Computed values

Compound	Symmetry	Case	Theory	Result	experimental value
CdZn3S4	Pmm2	-	r2SCAN+D3(BJ)	calculated direct gap E_g,dir 2.255 eV	Cd0.25Zn0.75S (alloy, P63mc): band gap = 3.2 eV (film, optical absorption)
RbCl2F	P4/mmm	under uniaxial strain of +1% in the [100] direction	HSE06	calculated direct gap E_g,dir 4.210 eV; energy difference ΔE with respect to the unstrained lattice 0.212 meV/atom; applied uniaxial stress (σ > 0 for tension) 0.241 GPa	-